DFT results

Calculations on Fe2P-type Pt2Ge (P-62m) with OFR2 yield a V/N of 15.3 Å³/atom.
With DFT-PBEsol, we obtain for Ni2HfGa (Fm-3m) a V/N of 13.5 Å³/atom. In experiments on it, the volume is 13.81 Å³/atom (diffraction).